First-principles data

r²SCAN+U gives BaCuSi4O10 (P4/ncc) an atomic volume of 14.2 Å³/atom. In the lab, it shows a volume of 13.96 Å³/atom (diffraction).